Simulation summary

[PBEsol] Si5CGe4 [R3m], +3% uniaxial strain along [1-100], other dimensions held: calculated band gap = 0.00 eV
[PBEsol] shandite Co3Sn2S2, spins alternating (0001) planes: calculated band gap = 0.00 eV [experiment: Co3Sn2S2 (R-3m): band gap = 0 eV (metallic, no gap)]
[HSE06@PBE] beta-silicon nitride, +1.5% biaxial strain in the (0001) plane, other dimensions held: calculated band gap = 5.77 eV [experiment: unstrained Si3N4 (amorphous): band gap = 5.0 eV (298 K)]
[PBE] MgZnTe2 [Pm]: calculated band gap = 1.50 eV